DFT results

When LaYSc2O6 (space group Pm) is calculated with revPBE, the computed lowest direct band-gap energy E_dir is 3.589 eV. We ran GW (G₀W₀@PBE) on LiNbO3-type ZnGeO3 (space group R3c) and found that its computed lowest direct band-gap energy E_dir is 3.513 eV. We ran HSE06 on beta-Ge3N4 (+2.4% biaxial strain in the (0001) plane, other dimensions held) and found that its computed lowest direct band-gap energy E_dir is 2.843 eV. We ran HSE06@PBE on NaZnF3 (space group Pnma) (+3% biaxial strain in the (001) plane, other dimensions held) and found that its computed lowest direct band-gap energy E_dir is 6.169 eV. We ran GLLB-SC on ordered Mg0.5Cd0.5S0.5Te0.5 (space group R3m) (+1% biaxial strain in the (11-20) plane, other dimensions held) and found that its computed lowest direct band-gap energy E_dir is 1.927 eV. When HfSi2O6 (space group C2) is calculated with HSE06, the computed lowest direct band-gap energy E_dir is 7.065 eV. We ran HSE06 on h-BN (+3% uniaxial strain along [1-100]) and found that its computed lowest direct band-gap energy E_dir is 4.704 eV. When BN (hexagonal (h-BN), P63/mmc) is measured, the smallest direct gap is 6.4 eV (film, 300 K, photocurrent spectroscopy). We ran HSE06@PBE on InAlO3 (space group Cc) (-1.5% uniaxial strain along [010]) and found that its computed lowest direct band-gap energy E_dir is 3.927 eV. We ran LDA on Pb2SnCd2Se5 (space group R3m) (remark: doubtful: the gap is so narrow that the bands may be crossed or inverted) and found that its computed lowest direct band-gap energy E_dir is 0.257 eV. When β-Cu2HgI4 (+2.4% uniaxial strain along [110], other dimensions held) is calculated with GFN1-xTB (tight binding), the computed lowest direct band-gap energy E_dir is 2.960 eV. Experimentally, Cu2HgI4 (I-42m) has a band gap of 1.96 eV (film, optical measurement). We ran GW (G₀W₀@PBE) on ilmenite-type LiAsO3 (+0.8% biaxial strain in the (0001) plane) and found that its computed lowest direct band-gap energy E_dir is 6.011 eV. When PbHfO2S (space group P4/mmm) (at 5 GPa) is calculated with PBEsol, the computed lowest direct band-gap energy E_dir is 1.311 eV. When Bi2O3 (space group Fdd2) is calculated with r²SCAN+D3(BJ)-ATM, the computed lowest direct band-gap energy E_dir is 2.740 eV. When Bi2O3 (β, tetragonal, P-421c) is measured, the band gap is 2.58 eV. We ran HSE06@PBE on ordered MoS0.25Se0.75Te (space group Pm) (-2.4% uniaxial strain along [010]) and found that its computed lowest direct band-gap energy E_dir is 1.332 eV. We ran HSEsol on KNa2Cl3 (space group Immm) (+2% uniaxial strain along [100]) and found that its computed lowest direct band-gap energy E_dir is 6.244 eV. When chalcopyrite MgSiAs2 is calculated with PBE, the computed lowest direct band-gap energy E_dir is 1.256 eV. Measurements on it find a band gap of 1.83 eV. When ordered CdSe0.5Te0.5 (space group P3m1) is calculated with HSE06@PBE, the computed lowest direct band-gap energy E_dir is 0.827 eV. We ran PBE on zinc blende GaN (space group F-43m) (+1.5% biaxial strain in the (001) plane) and found that its computed lowest direct band-gap energy E_dir is 1.361 eV. In the lab, unstrained GaN (cubic, F-43m) shows a band gap of 3.3 eV. When beta-K2CO3 (space group C2/c) is calculated with PBE+D3, the computed lowest direct band-gap energy E_dir is 4.101 eV. When SrMgSeTe (space group R3m) is calculated with PBEsol, the computed lowest direct band-gap energy E_dir is 1.808 eV. When SrCdAsBr (space group Pmm2) (on the lattice of SrCdAsI) is calculated with PBE+D3(BJ), the computed lowest direct band-gap energy E_dir is 1.329 eV. We ran PBEsol on K2PbO2 (space group Immm) (remark: doubtful: the gap is so narrow that the bands may be crossed or inverted) and found that its computed lowest direct band-gap energy E_dir is 0.061 eV. When Sc4InN5 (space group R-3m) is calculated with PBE+rVV10L, the computed lowest direct band-gap energy E_dir is 1.372 eV. When KNaO (space group F-43m) (at 10 GPa) is calculated with r2SCAN, the computed lowest direct band-gap energy E_dir is 3.439 eV. We ran PBE on ordered In0.5Al0.5N (space group P3m1) (+2.4% shear strain between [1-100] and [0001]) and found that its computed lowest direct band-gap energy E_dir is 0.300 eV. Measurements on In0.5Al0.5N (alloy, wurtzite, P63mc) find an optical gap of 2.56 eV (film, sputtered on sapphire, degenerate n-type 10^20-10^21 cm-3, Burstein-Moss shifted). We ran HSE06 on trigonal Te (space group P3121) (+3% shear strain between [1-100] and [0001]) and found that its computed lowest direct band-gap energy E_dir is 0.284 eV. When unstrained Te (P3121) is measured, the band gap is 0.34 eV (300 K). We ran PBE on a two-dimensional (2D) nanosheet of ordered Sn0.25Ge0.75Se (+1.6% biaxial strain in its plane) and found that its computed lowest direct band-gap energy E_dir is 1.256 eV. We ran BLYP on monoclinic BaBiO3 (space group C2/m) (+1% uniaxial strain along [010]) (remark: doubtful: the gap is so narrow that the bands may be crossed or inverted) and found that its computed lowest direct band-gap energy E_dir is 1.026 eV. When T2-MgAl2C2 (+2.4% biaxial strain in the (0001) plane) is calculated with PBE, the computed lowest direct band-gap energy E_dir is 2.780 eV. We ran HSE06@PBE on LaY5O9 (space group Cm) and found that its computed lowest direct band-gap energy E_dir is 5.749 eV. We ran LDA on ordered Cd0.5Zn0.5S0.75Se0.25 (space group P3m1) and found that its computed lowest direct band-gap energy E_dir is 0.935 eV. When SnOS (space group P213) is calculated with r²SCAN+rVV10, the computed lowest direct band-gap energy E_dir is 0.681 eV.